{"compound": "In5GaTeSe5", "space_group": "Cm", "system": "sheet, 1 layer", "method": "rVV10", "remark": "doubtful", "E_vac − E_CBM [eV]": 4.68}
{"compound": "calcium palladium antimonide CaPd2Sb", "space_group": "Pnma", "system": "(110) facet, t_film = 7.8 Å", "method": "PBEsol", "specific surface energy [J m⁻²]": 1.01}
{"compound": "scandium indium aluminum nitride Sc4InAlN6", "space_group": "P3m1", "system": "Sn_In center, 1/4 substitution", "method": "HSE06", "calculated widest band gap in the vicinity of the Fermi level [eV]": 1.508, "calculated HOMO-LUMO gap [eV]": 0.000}
{"compound": "wurtzite ZnTe", "space_group": "P63mc", "system": "Hg substituting for Zn, 1 in 18", "method": "HISS", "calculated widest band gap in the vicinity of the Fermi level [eV]": 2.470, "calculated HOMO-LUMO gap [eV]": 2.470, "expt.": "ZnTe (P63mc): band gap 2.3 eV (nanostructure, micro-photoluminescence of single nanowires at room temperature)"}